compound, space group, experiment, functional, volume [Å³/atom]
tetragonal CaPt₄Zn₄, "P4₂/nmc, #137", -, r²SCAN, 17.1
monoclinic C₄H₄N₈, "P2₁/c, #14", "volume 10.52 Å³/atom (293 K, diffraction)", r²SCAN+rVV10, 10.0